Simulation summary

HSE03 predicts that La2Ag2SiAl (P3m1, trigonal) has a calculated band gap of 0.0 eV.
r2SCAN gives Tl4AgBr3I2 (C2/m) (remark: without LO-TO splitting) a highest zone-center phonon frequency of 127 cm⁻¹.
PET-OMAD-S (machine-learned potential) gives Zn2Hg2CdS5 (R3m, rhombohedral) a lowest optical phonon at the zone centre (negative if imaginary) of 20.39 cm⁻¹.
PET-OMAD-S (machine-learned potential) gives Sc3TlC (Pm-3m) a longitudinal speed of sound in a polycrystal of 5.690 km/s, a transverse speed of sound in a polycrystal of 3.562 km/s and an elastic Debye temperature of 444.0 K.
PBEsol predicts that Hg3Cd3Se5Te (P3m1, trigonal) (ε_biax = -1% in the (10-10) plane) has an energy relative to the unstrained cell of 1.079 meV/atom and a mean in-plane stress, positive in tension of -0.622 GPa.
r2SCAN gives V2NbTaO10 (Amm2, orthorhombic) a calculated band gap of 1.8 eV.
PBEsol predicts that Nb5TaZrHfS12 (P1, triclinic) has a shear modulus (Hill average) of 45.01 GPa, a Young's modulus (Hill average) of 110.2 GPa, a highest zone-centre vibration of the computed cell of 425.0 cm⁻¹, an energy of mixing from Zr2TaNb5S12 and Hf2TaNb5S12 in the P1 structure of 0.122 meV/atom, a Poisson's ratio (Hill average) of 0.224 and a longitudinal speed of sound in a polycrystal of 4.888 km/s.
r2SCAN predicts that CsRbCaCl2Br2 (I4mm) has a volume of 37 Å³ per atom.
HSE06 predicts that VTi2CN2 (Imm2, orthorhombic) has a formation energy of -1.4 eV per atom.
SCAN predicts that CsKO2 (C2/c) has a formation energy of -1.2 eV per atom.
MVS predicts that VCa5O6 (C2/m, monoclinic) (-1% [010] uniaxial strain) (remark: not the ground state) has a largest spin moment on one atom of 2.596 μB.
r2SCAN predicts that Ba2Te2SeS3 (Fmm2, orthorhombic) has a mean distance from S to its 2 nearest neighbours of 2.667 Å.
r2SCAN predicts that ZrTi4N4 (I4/m, tetragonal) has a lowest optical phonon at the zone centre (negative if imaginary) of 184.9 cm⁻¹.
LC-ωPBE gives Tl2SBr3Cl3 (Fmm2, orthorhombic) (remark: doubtful: the cell and its end members may not have kept one structure) an energy of mixing from Tl2SCl6 and Tl2SBr6 in the Fm-3m structure of 2.887 meV/atom.
rVV10 gives TeSe3O8 (Ama2, orthorhombic) a volume of 16 Å³ per atom.
rev-vdW-DF2 predicts that HfAg2LiNaS4 (P-42m, tetragonal) (ε_biax = +2% in the (001) plane) has an energy relative to the unstrained cell of 3.801 meV/atom and a mean in-plane stress, positive in tension of 1.301 GPa.
MACE-MPA-0 (machine-learned potential) gives LiNa4I5 (R-3m, rhombohedral) a formation energy of -1.4 eV per atom.
PBEsol gives Al3PAs2 (I-4m2, tetragonal) (+2% biaxial strain in (001), no Poisson relaxation) a calculated band gap of 1.3 eV.
HSE06 gives TlSe-type InGaTe2 (I4/mcm) (+2% biaxial strain in the (110) plane) a calculated smallest direct gap of 0.326 eV, an energy relative to the unstrained cell of 3.823 meV/atom and a mean in-plane stress, positive in tension of 1.011 GPa.
r2SCAN gives Cu7Ge (Fm-3m, cubic) (+0.75% [110]/[001] shear strain) a density of states within about 0.2 eV of the Fermi level of 0.256 states/eV per atom, an energy relative to the unstrained cell of 0.189 meV/atom and a shear stress of 0.675 GPa.
r2SCAN predicts that CoGe (Pnma, orthorhombic) (ε_biax = -3% in the (010) plane) has a longest distance from Co to its first shell of neighbours of 2.415 Å and a strain normal to the (010) plane of 6.263 %.
r2SCAN0 gives CdCa2TeO6 (Fm-3m, cubic) a calculated band gap of 4.7 eV. Experiment gives CdCa2TeO6 (P21/c) a band gap of 3.9 eV (powder, diffuse reflectance).
PBEsol predicts that Zn3ZrSc2 (P4/mmm, tetragonal) has a lowest optical phonon at the zone centre (negative if imaginary) of 101.2 cm⁻¹, a resistivity from phonons at 300 K (in the basal plane) of 44.63 μΩ cm, a resistivity from phonons at 300 K (along c) of 57.60 μΩ cm, an electron-phonon coupling constant λ of 0.335 and an electrons' mean free path at 300 K of 3.568 nm.
MACE-MPA-0 (machine-learned potential) predicts that MgCuInTe2S (Cm) has a formation energy of -0.6 eV per atom.
BLYP gives Rh2SrGe2 (I4/mmm, tetragonal) a density of states within about 0.2 eV of the Fermi level of 0.322 states/eV per atom.
AM05 gives Zn3MgS2SeTe (Pm, monoclinic) (remark: doubtful: it includes the strain energy of another functional's geometry) an energy of mixing from Zn4S2SeTe and Mg4S2SeTe in the Pm structure of 41.13 meV/atom.
r2SCAN+SOC predicts that ZnMnSe2 (P-4m2, tetragonal) has a net magnetic moment of 0.0 μB per atom.
r2SCAN gives wolframite TaInO4 (remark: without LO-TO splitting) a highest zone-center phonon frequency of 823 cm⁻¹. When it is measured, the highest zone-centre phonon is 829 cm⁻¹ (powder, Raman scattering).
PBEsol predicts that SnGe2S6 (Fdd2, orthorhombic) has a transverse speed of sound in a polycrystal of 1.394 km/s and an elastic Debye temperature of 150.0 K.
PBEsol predicts that SnPd2Li (Fm-3m, cubic) (in the ZrPd2Sn lattice) has a lowest optical phonon at the zone centre (negative if imaginary) of 68.69 cm⁻¹.
LDA predicts that In2Ga2Se3Te (Cm) (-1% biaxial strain in the (100) plane) has a calculated smallest direct gap of 0.402 eV.
HSE06 predicts that Cd4HgSeTe4 (I-4) (+2.4% uniaxial strain along [110], other dimensions held) has a mean distance to the nearest neighbour of 2.777 Å, a shortest distance from Se to its first shell of neighbours of 2.698 Å and a longest distance from Se to its first shell of neighbours of 2.708 Å.